Calculated properties

fluorite-type LuH2 (space group Fm-3m, cubic) was studied in DFT (PBEsol), where its ρ(300 K) equals 12 μΩ-cm. As measured, LuH2 (Fm-3m) has a resistivity of 9.3 μΩ cm (cubic fluorite, 295 K, four-probe resistivity).
Within TM, BaSrCa2P2O (space group I4mm) (+1% uniaxial strain along [001], other dimensions held) is found to have an E_strain of 0.621 meV per atom and a σ_uniaxial (tensile > 0) of 0.985 GPa.
Within DFT (PBEsol), CaZn2As2 (space group P-3m1, trigonal) (-3% (0001) biaxial strain, out-of-plane dimension fixed) is found to have an effective mass of electrons of 0.30 m0.
In4NSb2As (space group Pmm2) was studied in r2SCAN meta-GGA, where its cell volume per atom equals 28 Å³/atom.
InGaN2 (space group I-42d, tetragonal) was studied in DD-RSH-CAM, where its calculated lowest direct bandgap equals 1.257 eV. Experiment gives In0.5Ga0.5N (alloy, wurtzite, P63mc) a band gap of 1.75 eV (film, 295 K, optical absorption).
Within r2SCAN meta-GGA, K2PtS2 (space group Cmc21) (at 3 GPa) is found to have a static relative permittivity of 7.
Within r2SCAN meta-GGA, K3InI4 (space group I4/mmm, tetragonal) (remark: without LO-TO splitting) is found to have an ω_max(Γ) of 110 cm^-1.
RbAg3Se2 (space group P-3m1, trigonal) was studied in LDA (VWN), where its effective mass of electrons equals 0.34 m0.